1. Cr₆IrRh [Pm-3]: LDA near-Fermi-level density of states (DOS, window half-width ≈ 0.2 eV) 1.551 states/eV per atom
2. LaCdIn [P6₃mc]: r2SCAN enthalpy of formation -0.63 eV/atom
3. TaNiPt [C2/m], at 6 GPa: PBEsol mean atomic volume 14.2 Å³ per atom
4. C₂HgN₂Se₂ [P2₁/c]: r²SCAN+D3(BJ)-ATM effective mass of electrons 1.08 mₑ
5. InSbF₆ [C2/m], +1.5% uniaxial strain along [100]: PET-MAD-S 1.6 (machine-learned potential) mean atomic volume 17.6 Å³ per atom
6. Rb₂NaNbO₄ [I-42m]: vdW-DF2 effective mass of electrons 0.62 mₑ
7. AuAlSe2 [R-3m]: PBEsol second-order elastic constant C13 44.13 GPa, second-order elastic constant C33 281.6 GPa, second-order elastic constant C44 7.09 GPa, Voigt-Reuss-Hill Poisson ratio ν_VRH 0.362
8. Sr₄OSe₃ [P4/mmm]: PBEsol mean atomic volume 27.1 Å³ per atom
9. ScMnFe2C [P4/mmm]: PET-OMat-S (machine-learned potential) bulk modulus K 173 GPa
10. Pb2CdS2Se [C2/m]: HSE06 mass per unit volume 7.275 g/cc, average nearest-neighbor distance 2.810 Å, unit-cell edge length a 7.264 Å, unit-cell parameter b 12.45 Å, c-axis lattice parameter 7.261 Å, ∠(a, c) of the conventional cell 111.3 °
11. AgCo₄ [I4/m], -1.5% biaxial strain in the (001) plane: PBEsol strain along the (001) plane normal 2.018 %
12. BaCu₃O₄ [Cmmm]: EV93 calculated bandgap 0.00 eV
13. NpNi₂ [R-3m], +1% uniaxial strain along [0001]: r2SCAN mean atomic volume 14.7 Å³ per atom; vs observed: unstrained NpNi2 (Fd-3m): volume 14.90 Å³/atom (diffraction)
14. CuAgIrBr₆ [R3], -1.2% biaxial strain in the (0001) plane: optPBE-vdW near-Fermi-level density of states (DOS, window half-width ≈ 0.2 eV) 0.883 states/eV per atom
15. AuAgPd₆In₄ [P3m1]: PBEsol enthalpy of formation -0.40 eV/atom
16. ScSe2 [Pmmn]: PET-OMAD-S (machine-learned potential) enthalpy of formation -1.37 eV/atom
17. Mn2Co3Ge [P-3m1]: r2SCAN near-Fermi-level density of states (DOS, window half-width ≈ 0.2 eV) 0.381 states/eV per atom, spin polarization near EF 70.45 %, highest spin moment of any atom 3.188 μB
18. TiNbNi₂Zn₂ [P-3m1], +1.5% biaxial strain in the (0001) plane: r2SCAN strain along the (0001) plane normal -0.843 %
19. FePt2Ge [Fm-3m]: SevenNet-0 (machine-learned potential) wavenumber of the lowest-lying optical phonon at the Brillouin zone centre (negative if imaginary) -48.16 cm-1
20. InAl₃AsSb₃ [Pmm2], on the lattice of InAl3PSb3: HSE06 calculated Eg (direct) 1.251 eV
21. RhCu₄Al₅ [C2/m], +3% biaxial strain in the (010) plane: r²SCAN+rVV10 near-Fermi-level density of states (DOS, window half-width ≈ 0.2 eV) 0.274 states/eV per atom, strain energy per atom 20.14 meV/atom, half-trace of the in-plane stress tensor (compression negative) 7.209 GPa
22. TiIr [Pm-3m], at 8 GPa: r²SCAN+rVV10 reflectance (589 nm) 41.57 %, n at 589 nm 3.514, optical extinction coefficient at a wavelength of 589 nm 1.919, n at 193 nm 1.019, optical extinction coefficient at a wavelength of 193 nm 2.812
23. W₃CrB₄ [Imm2], +0.75% uniaxial strain along [100]: r2SCAN unit-cell edge length a 3.100 Å, unit-cell parameter b 3.084 Å, c-axis lattice parameter 16.60 Å, mass per unit volume 13.53 g/cc, average nearest-neighbor distance 2.069 Å, shortest center-to-vertex distance in the W coordination polyhedron 2.287 Å
24. AuCu₄Ni₂ [P-1]: PBEsol bulk modulus K 186 GPa
25. Ba₂LaTaO₆ [R-3], at 6 GPa: r2SCAN effective mass of electrons 0.84 mₑ
26. TiAu₄ [I4/m], +1.5% uniaxial strain along [100], other dimensions held: PBEsol near-Fermi-level density of states (DOS, window half-width ≈ 0.2 eV) 0.676 states/eV per atom, strain energy per atom 2.489 meV/atom, σ_uniaxial (tensile > 0) 3.194 GPa
27. Sr₃FeRuO₈ [R3m]: LDA (remark: doubtful: it includes the strain energy of another functional's geometry) enthalpy of formation -2.29 eV/atom
28. Pd₂CuSn [P4/mmm]: HSEsol calculated bandgap 0.00 eV
29. Sc₅Ag₄In [P4/mmm], +1.5% biaxial strain in the (001) plane: SevenNet-l3i5 (machine-learned potential) strain energy per atom 1.176 meV/atom, half-trace of the in-plane stress tensor (compression negative) 0.639 GPa
30. Fe₂Ru₉Cu [P4/mmm]: rMS-RPBEl net magnetization 0.11 μB/atom
31. SrMg₂Sb₂O₈ [P-3]: r2SCAN mass per unit volume 3.760 g/cc, average nearest-neighbor distance 1.926 Å, unit-cell edge length a 5.677 Å
32. LiIn₂F₆ [P321]: r2SCAN enthalpy of formation -2.67 eV/atom